DFT results

According to HSE06, Mg2HgZn2Te5 (R3m) (+2.25% shear strain between [0001] and [11-20]) has a theoretical E_gap of 1.4 eV.
According to HSE06, orthorhombic B5N4As (Imm2, #44) (remark: doubtful) has a theoretical E_gap of 0.3 eV.
At the DD-RSH-CAM level, orthorhombic silicon disulfide (under uniaxial strain of -0.5% in the [100] direction) shows a theoretical E_gap of 5.0 eV.
At the GW (G₀W₀@PBEsol) level, cubic FeIn (Pm-3m, #221) shows a theoretical E_gap of 0.0 eV.
At the HSE06 level, tetragonal InAl2PAs2 (I-4m2, #119) shows a theoretical E_gap of 2.0 eV.
At the PBEsol level, rhombohedral NaAlPb2O6 (R3, #146) (at the lattice parameters of NaFePb2O6) shows a theoretical E_gap of 0.6 eV.
According to HSE06, rhombohedral BaCa8P6 (R-3, #148) has a theoretical E_gap of 2.1 eV.
According to HSE12s, Al3BP4 (Pmm2) has a theoretical E_gap of 1.7 eV.
According to HSE06+D3(BJ), 2H-tin disulfide (P-3m1, #164) (under 3 GPa pressure) has a theoretical E_gap of 2.0 eV. When SnS2 (2H, P-3m1) at ambient pressure is measured, the band gap is 2.2 eV (indirect).
According to rev-vdW-DF2, Ga7As6Bi (I-4m2) has a theoretical E_gap of 0.0 eV.
At the ωB97X level, Al4PAs3 (I-42m) shows a theoretical E_gap of 6.3 eV.
At the mBEEF level, hexagonal LiGeN (P63mc, #186) shows a theoretical E_gap of 1.9 eV.
According to r²SCAN, rhombohedral In4Al3Sb3As4 (R3m, #160) has a theoretical E_gap of 0.0 eV.
According to HSE06, hexagonal YZrNi4Ga2 (P-6m2, #187) has a theoretical E_gap of 0.0 eV.
At the HSE06+D3(BJ) level, monoclinic Y3H3I2ClBr3 (Cm, #8) (at the lattice parameters of Ac3H3I2ClBr3) shows a theoretical E_gap of 4.2 eV.
According to TM, tetragonal Hf4PdHg (P4/mmm, #123) has a theoretical E_gap of 0.0 eV.
At the HISS level, rhombohedral Cd3Hg2Zn2Te7 (R3m, #160) shows a theoretical E_gap of 1.2 eV.
At the HSE06 level, tetragonal HgZn4Te4S (I-4, #82) shows a theoretical E_gap of 1.7 eV.
According to HSE06, rhombohedral Co3Ag3O4 (R-3m, #166) (remark: not the ground state) has a theoretical E_gap of 0.0 eV.
At the HSE06 level, scheelite yttrium niobate (biaxial ε_∥ = +1.6%, (001) plane) shows a theoretical E_gap of 5.4 eV. As measured, YNbO4 (C2/c) has an optical gap of 4.4 eV (at an unstated temperature, from Tauc plots of transmittance, on a single crystal).
At the r²SCAN level, LaLuY2O6 (Pm) shows a theoretical E_gap of 4.4 eV.
According to HISS, tetragonal Hf2NbZn (P4/mmm, #123) (remark: doubtful: it relaxed to a cell whose proportions differ from the given one's by over 8%) has a theoretical E_gap of 0.0 eV.
At the r2SCAN+D3(BJ) level, orthorhombic ZrTiPdPtSi2 (I212121, #24) shows a theoretical E_gap of 1.1 eV.
At the HSE06 level, tetragonal HgZnTe2 (I-42d, #122) (under 4.5 GPa pressure) shows a theoretical E_gap of 1.3 eV.